First-principles data

Task: estimate the EAM (force field) result for trigonal Ag2CuAl9 (space group #164).
Answer: lowest zone-centre optic mode frequency (negative when imaginary) 74.22 1/cm

Q: What does r2SCAN give for orthorhombic Mg3CdO4 (space group #47) (fixed Mg3ZnO4 cell)?
A: The average nearest-neighbor distance ⟨dNN⟩ is 2.048 Å and the Cd-site bond length averaged over the 6 nearest neighbours is 2.192 Å.

Q: What does r2SCAN give for hexagonal TaIr3 (space group #194)?
A: The E_form is -0.73 eV/atom.

Q: What does HSE06 give for orthorhombic Ba2AuO3 (space group #71)?
A: The lowest zone-centre optic mode frequency (negative when imaginary) is 78.92 1/cm.

Task: estimate the r²SCAN+SOC result for rhombohedral TiTa4 (space group #166) (biaxially strained by -1.2% in the (0001) plane).
Answer: N(E) within ~0.2 eV of EF 1.486 states/eV per atom, E_strained − E_unstrained 4.453 meV/atom and half-trace of the in-plane stress tensor (compression negative) -3.375 GPa

Q: What does HSE06 give for monoclinic CaSb2 (calcium diantimonide) (space group #11) (remark: doubtful: it relaxed to a cell whose proportions differ from the given one's by over 8%)?
A: The cell volume per atom is 29.3 Å³/atom.

Q: What does PET-OMat-S+D3(BJ) (machine-learned potential) give for tetragonal CdPbAs2 (space group #122) (remark: without LO-TO splitting)?
A: The highest phonon wavenumber at q = 0 (without LO–TO splitting) is 199 1/cm.

Q: What does LDA give for tetragonal Ru2Si3 (ruthenium sesquisilicide) (space group #139)?
A: The net spin moment is 0.00 μ_B/atom.

Q: What does EV93 give for monoclinic NaHSe (sodium hydrogen selenide) (space group #5)?
A: The conduction-band effective mass is 0.45 m_e.

Q: What does HSE06+D3 give for ICl3 (space group P-1) (at 4 GPa)?
A: The lowest zone-centre optic mode frequency (negative when imaginary) is 62.96 1/cm.

Task: estimate the PBEsol result for SrLaTi2O6 (space group I-42m).
Answer: lowest zone-centre optic mode frequency (negative when imaginary) -41.28 1/cm

Q: What does HSE06+D3(BJ) give for ZrTiTe4 (space group P2/m) (+5.4% shear strain between [010] and [100])?
A: The N(E) within ~0.2 eV of EF is 0.242 states/eV per atom, the E_strained − E_unstrained is 7.737 meV/atom and the shearing stress is 1.678 GPa.

Q: What does HSE06 give for LuGaO3 (space group Imma) (on the lattice of LuAlO3)?
A: The calculated bandgap energy is 6.20 eV.

Task: estimate the PBEsol result for zinc-blende CdS (space group F-43m).
Answer: cell volume per atom 24.8 Å³/atom
Experimentally, it has a volume of 24.81 Å³/atom (diffraction).

Task: estimate the PET-OMAD-S (machine-learned potential) result for orthorhombic Al3P2As (space group #31) (remark: without LO-TO splitting).
Answer: highest phonon wavenumber at q = 0 (without LO–TO splitting) 446 1/cm

Task: estimate the HISS result for cubic BaSrCuAg (space group #216).
Answer: cell volume per atom 32.0 Å³/atom